DFT results

When I3P12Y [P-1, no. 2] is calculated with r²SCAN+rVV10, the volume is 25.4 Å³/atom.
When C10N20Sr4Zr3 [P2_12_12, no. 18] is calculated with DFT-r2SCAN, the volume is 16.4 Å³/atom.
When ClITl2 [R-3m, no. 166] is calculated with r²SCAN+rVV10, the volume is 36.5 Å³/atom.
When F3Sc [Pnma, no. 62] is calculated with DFT-PBEsol, the volume is 10.6 Å³/atom. In the lab, F3Sc (Pm-3m) shows a volume of 16.15 Å³/atom (300 K, diffraction).
We ran r²SCAN+rVV10 on Mg3NaRbTe4 [P2, no. 3] and found that its volume is 35.0 Å³/atom.
We ran DFT-r2SCAN on FeLiSi [Pmmn, no. 59] (spin-unpolarized) and found that its volume is 12.6 Å³/atom.
We ran r²SCAN+rVV10 on Ge3K2O7 [P4_2/mnm, no. 136] and found that its volume is 15.4 Å³/atom.
We ran DFT-r2SCAN on Dy2Ga3Pt4 [Cmce, no. 64] and found that its volume is 17.7 Å³/atom.
We ran DFT-r2SCAN on Ba3Ge2O4Te3 [R3m] and found that its volume is 29.3 Å³/atom.
When Ti6C3O4 [C2/m] is calculated with r²SCAN+rVV10, the volume is 10.3 Å³/atom.
We ran DFT-r2SCAN on AsLiMoO6 [R3, no. 146] and found that its volume is 10.1 Å³/atom. Measurements on AsLiMoO6 (Pna21) find a volume of 11.39 Å³/atom (diffraction).
We ran DFT-r2SCAN on BrCa2N [R-3m, no. 166] and found that its volume is 20.4 Å³/atom.
We ran DFT-PBEsol on CaGe3Pd [I4mm, no. 107] and found that its volume is 19.5 Å³/atom.
We ran r²SCAN+rVV10 on GeHgLi2Te4 [I-4, no. 82] and found that its volume is 31.0 Å³/atom.
When C2N4Si [P-4, no. 81] is calculated with r²SCAN+rVV10, the volume is 17.0 Å³/atom.
When CaI3Tl [Cmcm, no. 63] is calculated with r²SCAN+rVV10, the volume is 38.9 Å³/atom.